Calculated properties

[r²SCAN] monoclinic In2Si2O7 (C2/m, #12), at 10 GPa: volume per atom = 11.4 Å³/atom [observed: In2Si2O7 (C2/m) at ambient pressure: volume = 11.89 Å³/atom (300 K, diffraction)]
[r²SCAN+D3(BJ)] monoclinic RuO4 (C2/c, #15), -1.5% strain applied along the [100] axis: volume per atom = 14.4 Å³/atom